Simulation summary

BeCO3 in P213 was studied in r2SCAN, where its volume equals 15.6 Å³ per atom.
BaBi2O4 in C2/m was studied in r²SCAN+rVV10, where its volume equals 18.8 Å³ per atom.
ArF₄Ni in P2₁/c was studied in r²SCAN+rVV10, where its volume equals 15.2 Å³ per atom.
MgP₂Se₆Sr in Pc was studied in r²SCAN+rVV10, where its volume equals 24.6 Å³ per atom.
K₃SiTe₃ in C2/m was studied in r²SCAN+rVV10, where its volume equals 36.6 Å³ per atom. Measurements on K3SiTe3 (C2/m) find a volume of 37.13 Å³/atom (diffraction).
Within PBE, Ge₆Ni₇Ti₆ in Cm (no spin) is found to have a volume of 14.7 Å³ per atom.
Within optB86b-vdW, Ac₄Bi₄CsLaS₂ in P-3m1 is found to have a volume of 37.5 Å³ per atom.
Zn2P2S6 in C2 was studied in r²SCAN+rVV10, where its volume equals 21.6 Å³ per atom.